r2SCAN gives In₂Ga₃As₄Sb (R3m) a volume of 26.3 Å³ per atom.
r²SCAN+rVV10 gives Ge₃InGaTe₆ (R3m) a volume of 27.9 Å³ per atom.
PBEsol gives NbSe (niobium monoselenide) (P6₃/mmc) a volume of 17.3 Å³ per atom.
BEEF-vdW gives AlInGa4P2As4 (C222) a volume of 23.8 Å³ per atom.
Experimentally, unstrained AlN (P63mc) has a volume of 10.43 Å³/atom (diffraction). r2SCAN gives B1 aluminium nitride (-3% (110) biaxial strain) a volume of 7.8 Å³ per atom.
LDA predicts that AsS₂ (C2) (remark: doubtful: it relaxed to a cell whose proportions differ from the given one's by over 8%) has a volume of 20.0 Å³ per atom.
r2SCAN predicts that Mg₂CoZnCu₂ (C2/m) has a volume of 14.0 Å³ per atom.
HISS+SOC predicts that ZnTa₃B₈ (P6/mmm) has a volume of 9.1 Å³ per atom.
PBEsol predicts that SrPbHf₂S₆ (Imm2) has a volume of 22.9 Å³ per atom.
r²SCAN+D3(BJ) gives MgHg₄S₄Se (R3m) (-1.6% (0001) biaxial strain) a volume of 25.2 Å³ per atom.
r2SCAN predicts that Rb₂CdGeS₄ (I4̄) has a volume of 28.7 Å³ per atom.
r2SCAN gives Ti₃NbNi₂ (Fmm2) a volume of 14.8 Å³ per atom.
MACE-MPA-0 (machine-learned potential) predicts that BaLaAu₂Sn₂ (P3̄m1) has a volume of 29.0 Å³ per atom.
PET-OMat-S+D3(BJ) (machine-learned potential) gives chalcopyrite-type CuPN₂ (-2.4% strain applied along the [001] axis) a volume of 9.4 Å³ per atom.
rVV10 gives Cu₂MoBr₆ (R3̄) (+1.2% (0001) biaxial strain) a volume of 26.6 Å³ per atom.
PET-OMat-S (machine-learned potential) predicts that Sr₂CoAuP₂ (P6̄m2) has a volume of 22.1 Å³ per atom.
vdW-DF2 gives Hg₃SbAs₂P₃ (P31m) a volume of 32.2 Å³ per atom.
r2SCAN gives Sc₃PS₂ (C2/m) a volume of 18.1 Å³ per atom.
PET-OMat-S+D3(BJ) (machine-learned potential) predicts that LiAlSe₂ (lithium aluminum diselenide) (I4̄2d) has a volume of 22.5 Å³ per atom.
LDA predicts that RbMgN₃O₆ (R3) has a volume of 11.6 Å³ per atom.
rVV10 gives BeS (beryllium sulphide) (P3̄m1) (-1% (0001) biaxial strain) a volume of 15.6 Å³ per atom.
PBEsol predicts that Sr₂YBiO₆ (C2/m) has a volume of 14.8 Å³ per atom.
Experimentally, unstrained Cu (Fm-3m) has a volume of 11.81 Å³/atom (diffraction). r2SCAN gives Cu (copper) (-1% strain applied along the [001] axis) a volume of 11.4 Å³ per atom.
In the lab, KN3 (I4/mcm) shows a volume of 16.62 Å³/atom (diffraction). r²SCAN+D4 gives KN3 (R-3m) a volume of 19.9 Å³ per atom.
r²SCAN+SOC gives Re3N (P-6m2) a volume of 12.2 Å³ per atom.
r2SCAN gives TlHfS₂Cl (P2₁/m) (+1.5% strain applied along the [010] axis) a volume of 26.8 Å³ per atom.
OFR2 gives InGa₃Al₂P₆ (P3m1) a volume of 21.0 Å³ per atom.
GFN1-xTB (tight binding) gives Ga₃AlP₂As₂ (Pmm2) (at 0.5 gigapascals) a volume of 22.5 Å³ per atom.
In experiments on unstrained GaN (P63mc), the volume is 11.52 Å³/atom (diffraction). PET-MAD-S 1.6 (machine-learned potential) gives rock-salt GaN (Fm-3m) (-1% uniaxial strain along [001]) a volume of 9.4 Å³ per atom.
r2SCAN gives Nb₂S₅ (C2/c) a volume of 20.6 Å³ per atom.
PET-OMAD-S (machine-learned potential) gives HgAsAlSeTe₃ (P1) a volume of 29.9 Å³ per atom.
r²SCAN+SOC gives ScPtPd₂ (P4/mmm) (at 15 gigapascals) a volume of 14.6 Å³ per atom.